Calculated properties

Compound  Space group  Case  Functional  Remark  Result  experiment
K₂SnAs₂  Ibam, #72  ε_[010] = +1.6%, uniaxial  r2SCAN meta-GGA  -  calculated lowest direct band-gap energy E_dir 1.386 eV  -
Rb₂PdS₂  Cmc2₁, #36  -  HSE06 hybrid DFT  -  calculated lowest direct band-gap energy E_dir 2.769 eV  -
Mg3N2  P-3m1  -3% biaxial strain in the (11-20) plane  r2SCANh  -  calculated lowest direct band-gap energy E_dir 3.178 eV  unstrained Mg3N2 (Ia-3): band gap 2.8 eV
Sn₂As₂Te₅  P-3m1, #164  -0.5% (0001) biaxial strain  r2SCANh  doubtful  calculated lowest direct band-gap energy E_dir 0.439 eV  -
MgCdZn4O6  P3  +3% biaxial strain in the (0001) plane, other dimensions held  DFT (PBEsol)  -  calculated lowest direct band-gap energy E_dir 0.786 eV  -
C₁₀H₁₂P₂O₄  P-1, #2  -  r2SCAN+D3(BJ)  -  calculated lowest direct band-gap energy E_dir 3.937 eV  -
SiSe  Imma, #74  -  QSGW  -  calculated lowest direct band-gap energy E_dir 1.401 eV  -
Kr  P63/mmc  +2% uniaxial strain along [1-100]  ωB97X  -  calculated lowest direct band-gap energy E_dir 12.91 eV  unstrained Kr (solid, Fm-3m): band gap 11.61 eV
CCl₃F₃Si  C2/m, #12  -  HSE06+D3  -  calculated lowest direct band-gap energy E_dir 7.929 eV; directionally averaged hole effective mass (harmonic mean) 2.952 m₀  -
Ga₂AlN₃  C222, #21  -  MS2  -  calculated lowest direct band-gap energy E_dir 2.665 eV  Ga2AlN3 (alloy, P63mc): band gap 4.09 eV (film, photoluminescence peak)
Mg₂Zn₆SeSTe₆  Cm, #8  with the lattice vectors of Cd₂Zn₆SeSTe₆  GW (G0W0@HSE06)  -  calculated lowest direct band-gap energy E_dir 2.587 eV  -
Mg2CuAlTe4  I-42m  -  DD-r2SCANH  -  calculated lowest direct band-gap energy E_dir 2.728 eV  -
GaAl₂P₃  Cc, #9  ε_[100] = +1%, uniaxial  DD-PBE0  -  calculated lowest direct band-gap energy E_dir 2.552 eV  -
NaBa₂O₆At  Fm-3m, #225  ε_[001] = -1.2%, uniaxial  HSE06 hybrid DFT  -  calculated lowest direct band-gap energy E_dir 2.897 eV; strain-induced change in total energy 0.989 meV/atom; uniaxial tensile stress (negative in compression) -1.631 GPa  -
InBN2  P3m1  on the lattice of GaBN2  r2SCAN meta-GGA  -  calculated lowest direct band-gap energy E_dir 1.931 eV  -
PN₂Cl₅  P1, #1  under 1.5 GPa  PBEsol+D3  -  calculated lowest direct band-gap energy E_dir 2.887 eV  -